Simulation summary

Compound, Space group, Case, lab value, Method, Remark, Atomic volume [A^3/atom]
Li2PbGeSe4, I-42m, -, -, r2SCAN meta-GGA, -, 24.0
CuZnO2, P3m1, uniaxial [1-100] strain of +2%, -, vdW-DF-cx, -, 11.7
CrGeO4, P-421m, -, -, MACE-MPA-0 (machine-learned potential), -, 9.9
MnFe2Pt2Ni5, P4mm, -, -, DFT (PBEsol), -, 11.9
YNbSe4, I41/a, at p = 2 GPa, -, SevenNet-l3i5 (machine-learned potential), -, 24.4
C16H6Cl2N4, P21/c, -, "volume 11.69 Å³/atom (296 K, diffraction)", DFT-LDA, -, 10.2
BaMgSbH, P4/nmm, -, -, SCAN+rVV10, -, 25.3
CaBe2Ge2-type YIr2Si2, -, uniaxial [001] strain of +2.4%, "unstrained YIr2Si2 (P4/nmm): volume 16.12 Å³/atom (293 K, diffraction)", r2SCAN meta-GGA, -, 16.7
NbMo5, Cmmm, -, -, vdW-DF3-opt1, -, 15.8
antiperovskite Lu3AlC, -, -, -, SCAN, -, 20.8
Co4RuNiAl2, Cmmm, -, -, DFT (PBEsol), -, 11.3
half-Heusler TiPdGe, -, -, "TiPdGe (P-62m): volume 15.52 Å³/atom (293 K, diffraction)", SevenNet-0 (machine-learned potential), -, 17.7
Ni, Pm-3n, -, "Ni (Fm-3m): volume 10.94 Å³/atom (293 K, diffraction)", HSE06 hybrid DFT, doubtful, 11.5
In2Al3N4Sb, Imm2, -, -, r2SCAN meta-GGA, -, 15.0
BaSr2Ti3O9, P-3m1, +1.6% biaxial strain in the (0001) plane, -, rigid-ion Morse (force field), -, 12.6
Cu2Ag, I4/mmm, -, -, EAM (force field), -, 14.0